Calculations on Ba2Mg12Ag5 (R-3m) with r²SCAN yield a cell volume per atom of 24 Å³ per atom. Calculations on ScHf2NbN4 (P2/m) with r²SCAN yield a CIE 1976 lightness of 90, a redness (a*) of -3, a color parameter b* of 16 and a colour coordinate C* (CIELAB) of 16. With r²SCAN, we obtain for tetragonal Ga2GeS (I-42d) a pressure derivative of the band gap of 105 meV/GPa, a calculated dE_g/d ln V of -6.76 eV, a calculated volume deformation potential of the minimum direct band gap of -6.76 eV and a B of 64.6 GPa. Calculations on tetragonal Ga7GeNi2Y2 (I4mm) with r²SCAN yield a reflectance dip wavelength of 440 nm and a dip reflectivity R_dip of 55 %. With r²SCAN, we obtain for monoclinic BaGe2Pt3 (C2/m) an abs. cross section per particle volume (small sphere in water, 400–700 nm) of 21 μm²/μm³ and an abs. cross section per particle volume (small sphere in water, 700–1350 nm) of 5.5 μm²/μm³. Calculations on orthorhombic HfPd4Zn3 (Pmma) with r²SCAN yield a DOS at the Fermi level (SOC included) of 0.28 per eV per atom. Calculations on rhombohedral Ce3N8PuSr4 (R-3m) with r²SCAN yield a n(Ce 5d) per atom summed over filled states of 1.7, an occupied Ce 5d band centre relative to the VBM of -2.30 eV, a n(Ce 4f) per atom summed over filled states of 0.9, an occupied Ce 4f band centre relative to the VBM of -1.32 eV, a n(Pu 6d) per atom summed over filled states of 1.7 and an occupied Pu 6d band centre relative to the VBM of -2.36 eV. Calculations on orthorhombic CaF8LaNa2 (Pmmm) with r²SCAN yield a saturation magnetic polarisation Js of 0.069 T and a spin polarization at EF of -99 %. Calculations on tetragonal Hf3Si2 (P4/mbm) with r²SCAN yield a CIE 1976 lightness of 75, a redness (a*) of 0.00, a color parameter b* of 4 and a colour coordinate C* (CIELAB) of 4. With r²SCAN, we obtain for rhombohedral B2Ca2PdPt6Sr (R-3m) a cell volume per atom of 17 Å³ per atom. With r²SCAN, we obtain for rhombohedral Cu4KSb2 (R-3m) a K-site Vzz of -1.16 ×10²¹ V/m², an EFG asymmetry (K) of 0.00, a modulus of the potassium nuclear quadrupole coupling e²Qq/h of 1.69 MHz, a frequency of the uppermost K NQR line of 0.844 MHz, a Sb-site Vzz of -6.19 ×10²¹ V/m² and an EFG asymmetry (Sb) of 0.00. In experiments on AlMnNi2 (alloy, Pm-3m), the formation enthalpy is -128 kJ/mol (high-temperature direct reaction calorimetry). With r²SCAN, we obtain for L21 AlMnNi2 an E_form of -0.5 eV/atom. Calculations on Tl2TeS3 (Pnma) with r²SCAN + SOC yield a hole-band spin splitting of 0.00 meV, an α (VB spin splitting) of 0.00 eV Å, a spin splitting of the conduction band of 0.00 meV and a conduction-band spin-splitting coefficient α of 0.00 eV Å. Calculations on Ag2FeF6 (P42/mnm) with HSE yield a maximum absolute local magnetic moment on Fe (atomic-sphere integration) of 4.06 μ_B and a maximum absolute local magnetic moment on Ag (atomic-sphere integration) of 0.33 μ_B. Calculations on orthorhombic FIn3Ir (Cmmm) with r²SCAN+rVV10 yield a n(Ir 5d) per atom summed over filled states of 8.2, a centre of gravity of the occupied Ir 5d states with respect to the Fermi energy of -2.51 eV, a n(In 5s) per atom summed over filled states of 1.3, a centre of gravity of the occupied In 5s states with respect to the Fermi energy of -4.79 eV, a n(In 5p) per atom summed over filled states of 1.4 and a centre of gravity of the occupied In 5p states with respect to the Fermi energy of -2.84 eV. Calculations on VPd2Pt (P21/m) with r²SCAN yield a ρλ along the worst axis of 25.5 ×10⁻¹⁶ Ω m². Calculations on AgIn2 (Fm-3m) with r²SCAN (remark: metallic, and in good metals electrons carry most of the heat) yield a κel at 300 K from the Wiedemann–Franz relation of 88 W/mK, a B/G of 3.19, a longitudinal acoustic velocity of 3.18 km/s, a speed of sound (transverse waves) of 1.49 km/s, a mean acoustic wave velocity of 1.68 km/s, a Debye temperature of 173 K and a minimum lattice thermal conductivity of 0.41 W/mK. Calculations on orthorhombic AgK2P (Cmcm) with r²SCAN+rVV10 yield a B/G of 1.95, a longitudinal acoustic velocity of 3.75 km/s, a speed of sound (transverse waves) of 2.07 km/s, a mean acoustic wave velocity of 2.30 km/s, a Debye temperature of 227 K and a minimum lattice thermal conductivity of 0.48 W/mK. Calculations on triclinic BaCr2O8Pa (P-1) with r²SCAN+U yield an effective hole mass along a direction 3° from the a axis of 2.0 m_e, a hole effective mass at 16° from the b axis of 17 m_e and a hole eff. mass (3° from ab-plane normal) of 25 m_e. With r²SCAN, we obtain for orthorhombic BaCaZn10 (Pmmm) a cell volume per atom of 18 Å³ per atom. With r²SCAN + SOC, we obtain for tetragonal AlRh2V (I4/mmm) a MAE/V of 0.33 MJ/m³, a magnetic anisotropy ΔE of 0.11 meV per magnetic atom, a magnetic anisotropy field HK of 3.7 T, a hardness parameter κ of 2.87, a theoretical (BH)_max of 10 kJ/m³ and a spin part of the magnetisation of 0.22 T. With r²SCAN, we obtain for orthorhombic B3CsEuH12 (P21212) an E_hull of 0.0 meV/atom, a cohesive energy of the solid of 3.36 eV/atom and a mass per unit volume of 2.85 g cm⁻³. Calculations on monoclinic B2GdLi3O6 (P21/c) with r²SCAN yield a 44 component of the elastic stiffness tensor in Voigt notation of 42.8 GPa, a 55 component of the elastic stiffness tensor in Voigt notation of 52.1 GPa, a 66 component of the elastic stiffness tensor in Voigt notation of 45.4 GPa, a 15 component of the elastic stiffness tensor in Voigt notation of -8.0 GPa, a 25 component of the elastic stiffness tensor in Voigt notation of 0.8 GPa and a 35 component of the elastic stiffness tensor in Voigt notation of -5.7 GPa. Calculations on Ta4MnFe3 (P4/mmm) with r²SCAN yield an interband ε2 at 3 eV of 23 and an interband ε2 at 5 eV of 15.